Simulation summary

As measured, RuGe (P213) has a = 4.85 Å (cubic). B20 RuGe was studied in revPBE+D3, where its cell parameter a equals 4.810 Å.

Na3Sn2ClF6 (R-3c) was studied in MS2, where its atomic volume equals 16.9 Å³ per atom.

MgTe2O5 (Pbcn) was studied in r2SCANh, where its calculated electronic band gap equals 3.38 eV.

When Hg7InS6Cl5 (P-1) is measured, the volume is 25.02 Å³/atom (293 K, diffraction). Within MS2, Hg7InS6Cl5 (P-1) is found to have an atomic volume of 26.1 Å³ per atom.

In the lab, YAg (Pm-3m) shows a formation enthalpy of -53.6 kJ/mol. Within HSE06, CsCl-type YAg is found to have a formation energy per atom of -0.32 eV atom⁻¹.

Within PBEsol, Ca2Mg5Si8O22(OH)2 (C2/m) is found to have a high-frequency dielectric constant of 2.80.

Within r2SCAN+rVV10, mullite-type PbAlO(BO3) is found to have an E_coh of 6.08 eV atom⁻¹.

alpha-bismuth orthotantalate was studied in revPBE, where its formation energy per atom equals -2.07 eV atom⁻¹.

BaLa2In2Se7 (Pbam) was studied in vdW-DF3-opt2, where its calculated Eg^dir equals 0.61 eV.

Experiment gives TlInSe2 (I4/mcm) a C33 of 83.54 GPa (single crystal, ultrasonic pulse-echo overlap), a C44 of 11.88 GPa (single crystal, ultrasonic pulse-echo overlap) and a C66 of 11.24 GPa (single crystal, ultrasonic pulse-echo overlap). tetragonal thallium indium selenide (I4/mcm) was studied in optB88-vdW, where its elastic tensor component C33 equals 73.7 GPa, its elastic tensor component C44 equals 11.8 GPa and its elastic tensor component C66 equals 11.1 GPa.

Experimentally, CaGeO3 (Pnma) has a volume of 10.32 Å³/atom (diffraction). calcium metagermanate perovskite (Pnma) was studied in revPBE+D3, where its atomic volume equals 10.6 Å³ per atom.

As measured, CdCr2Se4 (Fd-3m) has a volume of 22.07 Å³/atom (diffraction). spinel cadmium selenochromite (Fd-3m) was studied in vdW-DF3-opt2, where its atomic volume equals 22.3 Å³ per atom.

Experimentally, LiTaO3 (R3c) has a band gap of 4.7 eV. Within G0W0 from r2SCAN, ferroelectric LiTaO3 (R3c) (on the r2SCAN structure) is found to have a calculated electronic band gap of 5.93 eV.

cubic calcium zirconium trioxide (Pm-3m) was studied in B3LYP, where its calculated Eg^dir equals 5.64 eV.

Measurements on CoSb3 (Im-3) find a volume of 23.05 Å³/atom (diffraction). Within MS2, cobalt triantimonide skutterudite is found to have an atomic volume of 22.9 Å³ per atom.

In experiments on K4Nb2S11 (Pca21), a = 13.107, b = 7.471, c = 17.966 Å (293 K, diffraction, on the paper's own axes). Within r2SCAN, K4Nb2S11 (Pca21) is found to have a cell parameter a of 13.283 Å, a unit-cell parameter b of 7.490 Å and a c-axis length of 18.090 Å.

Within optB88-vdW, perovskite potassium trifluoronickelate (Pm-3m) is found to have an elastic tensor component C33 of 158 GPa, an elastic tensor component C44 of 35.5 GPa and an elastic tensor component C66 of 35.5 GPa.

Measurements on CsAuBr3 (I4/mmm) find an optical gap of 1.6 eV (distorted perovskite, optical reflectivity). Within LC-ωPBE, tetragonal CsAuBr3 perovskite (I4/mmm) (on the r2SCAN+rVV10 structure) is found to have a calculated electronic band gap of 4.51 eV.

In the lab, CaWO4 (I41/a) shows a = 5.24, c = 11.35 Å (scheelite, powder, XRD). CaWO4 (calcium wolframate) (I41/a) was studied in vdW-DF2, where its cell parameter a equals 5.353 Å and its c-axis length equals 11.669 Å.

K3GdF6 (P21/c) was studied in BLYP, where its calculated Eg^dir equals 5.19 eV.

Experimentally, ZrI3 (phase not stated) has a formation enthalpy of -397.48 kJ/mol (298 K). Within r2SCAN+rVV10, ZrI3 (zirconium(III) iodide) (Pmmn) is found to have a formation energy per atom of -1.11 eV atom⁻¹.

A15 Cr3Ga (Pm-3n) was studied in OFR2, where its magnetic moment per atom equals 0.00 μB per atom.

Measurements on CoP (Pnma) find a formation enthalpy of -35 kcal/mol, or -0.759 eV/atom (298 K). CoP (Pnma) was studied in HSEsol, where its formation energy per atom equals -0.48 eV atom⁻¹.

Within r2SCANh, K2ReH9 (potassium enneahydridorhenate) (P-62m) (single point on the r2SCAN geometry) is found to have a calculated Eg^dir of 6.44 eV.

Experiment gives WC (P-6m2) a formation enthalpy of -40.041 kJ/mol (298 K). Within r2SCANh, alpha-tungsten monocarbide is found to have a formation energy per atom of -0.18 eV atom⁻¹.

Measurements on Li2In2SiS6 (Cc) find a = 12.074, b = 7.022, c = 12.08 Å (single crystal, 296 K, single-crystal diffraction, on the paper's own axes). Li2In2SiS6 (Cc) was studied in BEEF-vdW, where its cell parameter a equals 12.305 Å, its unit-cell parameter b equals 7.127 Å, its c-axis length equals 12.288 Å and its β angle equals 110.09 °.

Within AM05, GdAgGe (P-62m) is found to have a magnetic moment per atom of 2.34 μB per atom.

NdAlGe (I41md) was studied in r2SCAN0, where its Debye characteristic temperature equals 376 K.

Experiment gives Ti3GeC2 (P63/mmc) a highest zone-centre phonon of 664 cm⁻¹ (highest Raman-active mode, A1g, Raman spectroscopy). Within BLYP, 312 MAX phase Ti3GeC2 (remark: without LO-TO splitting) is found to have a highest-frequency Γ mode without LO–TO splitting of 628 cm^-1.

SrBi2Nb2O9 (Cmc21) was studied in PBE, where its highest Γ-point phonon frequency including LO-TO splitting equals 843 cm^-1.

As measured, SiI4 (Pa-3) has a cohesive energy of 2.18 eV per atom (heats of formation). Within diffusion Monte Carlo, SiI4 (silicon(IV) iodide) (Pa-3) (structure relaxed with r2SCAN+rVV10) is found to have an E_coh of 2.47 eV atom⁻¹.

Measurements on ScB2 (P6/mmm) find a volume of 10.08 Å³/atom (diffraction). AlB2-type scandium diboride was studied in HSE06, where its atomic volume equals 10.0 Å³ per atom.